Calculated properties

With HSE12, we obtain for Ta2Mn2NbNi in C2/m a volume per atom of 14.1 Å³ per atom.
Calculations on ScSbSe3 in P21/m with HSE06+D3 yield a volume per atom of 26.6 Å³ per atom.
With DFT-HSE06, we obtain for LaTlInBiSe4 in P2/m, #10 a volume per atom of 31.1 Å³ per atom.
With PET-OMAD-S (machine-learned potential), we obtain for TiPtGe2 in Pmc21 (remark: doubtful: it relaxed to a cell whose proportions differ from the given one's by over 8%) a volume per atom of 16.1 Å³ per atom.
When PtTe (P63/mmc) is measured, the volume is 19.93 Å³/atom (diffraction). Calculations on PtTe in P4_2/mmc, #131 with PET-OMAD-S (machine-learned potential) yield a volume per atom of 26.3 Å³ per atom.
In the lab, AlOCl (Pmmn) shows a volume of 16.71 Å³/atom (diffraction). With rVV10, we obtain for aluminum oxide chloride (AlOCl) in Pca2_1, #29 a volume per atom of 18.7 Å³ per atom.
Calculations on CrRu2 in Pnma with MACE-MPA-0 (machine-learned potential) yield a volume per atom of 13.3 Å³ per atom.
With MACE-MPA-0+D3(BJ) (machine-learned potential), we obtain for Sn3PtS8 in R-3m, #166 a volume per atom of 21.7 Å³ per atom.
Calculations on RhRu6 in C2/m, #12 with MACE-MPA-0 (machine-learned potential) yield a volume per atom of 14.1 Å³ per atom.
With DFT-HSE06, we obtain for GaAl3As2PBi in Cm a volume per atom of 24.3 Å³ per atom.
With DFT-PBEsol, we obtain for Ga4Al2AsSb5 in Cm, #8 a volume per atom of 27.8 Å³ per atom.
With r2SCAN+D3(BJ), we obtain for LaAg3Sb2 in P-3m1, #164 a volume per atom of 23.4 Å³ per atom.
With DFT-HSE06, we obtain for NiPd3Au3In2 in Cm, #8 a volume per atom of 16.4 Å³ per atom.
With DFT-PBEsol, we obtain for RuCoNi in Pmm2 a volume per atom of 11.5 Å³ per atom.
With DFT-PBEsol, we obtain for Co4Ni2Al9 in R3, #146 a volume per atom of 13.4 Å³ per atom.
With PET-OMAD-S (machine-learned potential), we obtain for Ba4CaMg3Ge4 in Pm a volume per atom of 28.6 Å³ per atom.